Ca3Cr2Si3O12 in Ia-3d, #230 by HSE06+D3 → lattice constant a 11.908 Å; vs measured: a = 11.999 Å (garnet, 299 K, X-ray diffraction)
SrTa2O6 in Pnma by rVV10 → volume 14 Å³/atom; vs measured: volume = 13.12 Å³/atom (diffraction)
Ti2InC in P63/mmc by revTPSS (remark: without LO-TO splitting) → top optical phonon 649 cm-1
CsCl-type thallium monobromide by DFT-r2SCAN → volume 32 Å³/atom; vs measured: volume = 31.52 Å³/atom (diffraction)
Ruddlesden-Popper Ba2ZrS4 by r2SCANh → computed least direct gap 1.62 eV
α-dibismuth trimolybdenum dodecaoxide by PBE+D3 (remark: D3 may have made this false; it relaxed far from the starting structure) → energy of formation -1.8 eV/atom
spinel cadmium indium oxide by SCAN → lattice constant a 9.181 Å; vs measured: a = 9.115 Å (spinel)
BaTiSi3O9 in P-6c2, #188 by revPBE+D3 → elastic constant C33 205 GPa, elastic constant C44 53.0 GPa, elastic constant C66 58.3 GPa